Simulation summary

Task: estimate the PBE result for In4AlSb2As3 (C2).
Answer: density ρ 5.134 g/cm3, mean nearest-neighbour distance 2.631 angstrom, cell length a 13.98 angstrom, b 6.289 angstrom, cell length c 9.891 angstrom and lattice angle β of the conventional cell 134.8 °

Q: What does PBEsol give for a (001)-oriented surface of monoclinic zinc tungsten oxide (7.4 Å thick film)?
A: The mean nearest-neighbour distance is 1.857 angstrom, the slab thickness d between the centres of the outermost atoms is 6.769 angstrom and the shortest interatomic contact is 1.772 angstrom.

Task: estimate the PBE result for a Mn_{Ti} center in Hf2TiC3 (P-3m1) (substitution level 1/4).
Answer: ΔE_sub 2.71 eV

Task: estimate the PBE result for a (11-20)-oriented surface of Cd2PI (P3m1) (6.5 Å thick film).
Answer: calculated band gap Eg 1.55 eV

Q: What does PBEsol give for a Cd_{In} center in InAl2P2As (P3m1) (25% Cd substitution) (remark: doubtful: the moment doesn't fit the electron count, so bands are partly filled on this k-mesh)?
A: The net spin magnetization integrated over the cell is 0.555 μ_B and the largest atomic spin magnetic moment is 0.062 μ_B.

Task: estimate the PET-OMat-S (machine-learned potential) result for ZnSiCS (R3m).
Answer: bulk modulus B0 125 GPa

Experiment gives bulk BiTeI (trigonal polar layered, P3m1) a band gap of 0.36 eV (optical spectroscopy).
Q: What does HSE06@PBE give for a sheet of bismuth telluride iodide (BiTeI) (P3m1) (3L)?
A: The calculated band gap Eg is 1.34 eV.

Task: estimate the PET-OMat-S (machine-learned potential) result for Li3InGa (R3m).
Answer: volume per atom 17.2 Å³ per atom

Q: What does r2SCAN give for the (11-20) surface of In2GaPAs2 (P3m1) (6.3 Å film)?
A: The IP is 5.32 eV.

Task: estimate the r2SCAN result for a (110)-oriented surface of hafnium zirconate (HfZrO4) (I4_1/a) (5.3 Å thick film).
Answer: electron affinity χ 1.94 eV

Q: What does PBE give for Mg2CdPI2Cl (P4/mmm)?
A: The volume per atom is 27.0 Å³ per atom.

Q: What does MACE-MPA-0 (machine-learned potential) give for MgZnSe2 (P6_3mc)?
A: The volume per atom is 25.5 Å³ per atom.

Task: estimate the PBE result for ZrTiSi2 (Pmc2_1).
Answer: cell length a 3.729 angstrom, b 5.179 angstrom, cell length c 6.810 angstrom, density ρ 4.930 g/cm3, mean nearest-neighbour distance 2.550 angstrom and shortest interatomic contact 2.440 angstrom

When Si (Fd-3m) is measured, the smallest direct gap is 3.4 eV (300 K).
Task: estimate the HSE06 result for diamond cubic elemental silicon (Fd-3m).
Answer: calculated min. direct gap 3.307 eV

Task: estimate the LDA result for B2 cobalt monoaluminide (Pm-3m).
Answer: volume per atom 11.0 Å³ per atom

Q: What does PET-MAD-S 1.6 (machine-learned potential) give for a neutral F_{i} center in Sn3Ge5 (R3m) (Ge-rich limit, 32-atom supercell)?
A: The formation energy is -2.19 eV.

Q: What does r2SCAN give for Sn3GeO8 (I-42m) (remark: doubtful: it includes the strain energy of another functional's geometry)?
A: The formation energy is -1.71 eV per atom.

Q: What does PBEsol give for a neutral Si vacancy in stishovite (SiO2) (P42/mnm) (24-atom cell, O-rich) (remark: doubtful: it includes the strain energy of another functional's geometry)?
A: The formation energy is 5.63 eV.

Q: What does PBEsol+D3 give for a sheet of cadmium(II) chloride (CdCl2) (R-3m) (5L)?
A: The IP is 8.04 eV.

Q: What does r2SCAN+D3(BJ) give for a neutral Se-on-Sn antisite in ZrSnS3Se (P3m1) (24-atom cell)?
A: The mean radial displacement of the defect's first coordination shell (positive outward) is -0.012 angstrom and the maximum host-atom displacement Δr_max is 0.047 angstrom.

Task: estimate the GFN1-xTB (tight binding) result for a neutral V_{Ti} center in MgTi2O4 (I4_1/amd) (28-atom host supercell).
Answer: DOS within ~0.4 eV of EF 0.631 states/eV per atom

Q: What does PET-OMat-S (machine-learned potential) give for the (010) surface of HfMoSi (Pnma) (5.2 Å film)?
A: The E_surf is 2.57 J m-2.

Experimentally, KF (Fm-3m) has an ionisation energy of 10.44 eV (photoelectric threshold).
Task: estimate the PBEsol result for a (001)-oriented surface of rocksalt potassium fluoride (16.3 Å thick film).
Answer: IP 6.03 eV

Q: What does r2SCAN give for a (010)-oriented surface of CdHg4Se4Te (Imm2) (9.0 Å thick film)?
A: The calculated min. direct gap is 0.786 eV.